Formula  Space group  System  measured  Method  Remark  Result
HP3-SiS2(110) surface  -  5.7 Å film  -  LDA  -  calculated smallest direct gap 2.079 eV
TaNbN2  P-6  -  -  r²SCAN  -  density of states within about 0.4 eV of the Fermi level 0.101 states/eV per atom
Mo2Re(001) surface  Fmmm  13.2 Å film  -  PET-OMat-S (machine-learned potential)  -  surface energy 2.81 J/m2
FeTi2S4  C2/m  (001) surface, 10.1 Å film  -  PBEsol  -  calculated band gap 0.00 eV
Ge5S2Te3(010) surface  Cm  8.0 Å film  -  HSE06@PBE  -  ionization energy 4.98 eV
Y2GeSiO7  Cm  neutral vacant silicon site (Va_Si), 55-atom cell  -  PBE0  -  calculated gap between filled and empty levels 3.810 eV; net spin moment of the cell 4 μB; largest spin moment on one atom 1.063 μB
TaSiC2  R3m  P substituting for C (next to 3 Si and 1 Ta), 1 in 14  -  PBE  -  density of states within about 0.4 eV of the Fermi level 0.323 states/eV per atom
hexagonal ZnSe(10-10) surface  -  10.3 Å film  ZnSe (F-43m): ionisation energy = 6.7 eV (approximate value)  LDA  -  ionization energy 5.70 eV
PbSiN2  P3m1  -  -  LDA  -  hole mass (harmonic mean over directions) 0.437 m_e
AlB2  P6/mmm  (10-11) surface, 12.2 Å film  -  PBE  -  density of states within about 0.2 eV of the Fermi level 0.109 states/eV per atom
ε-InSe  P-6m2  -  band gap = 1.31 eV (4 K, near-band-edge photoluminescence peak)  PBE0@PBE  -  calculated smallest direct gap 1.557 eV
InGaAl2N4  P-42m  Pb substituting for Ga, 1 in 4  -  MS2  doubtful: it includes the strain energy of another functional's geometry  substitution energy 3.54 eV
RbNaO2  Pmmn  -  -  WC  doubtful  hole mass (harmonic mean over directions) 3.930 m_e
Fe(111) surface  Fm-3m  9.8 Å film  Fe (δ, Im-3m): mean surface energy = 2.08 J/m² (at the melting point)  PBEsol  doubtful  surface energy 3.11 J/m2
W2Te3S  -  2D sheet  -  PBEsol  -  lattice constant a 3.406 Å; lattice constant b 5.878 Å; mean distance to the nearest neighbour 2.555 Å; height between the outermost atoms 3.761 Å; mean distance from W to its 6 nearest neighbours 2.637 Å
Ge2STe  Cm  -  -  HSE06@PBE  -  calculated band gap 0.76 eV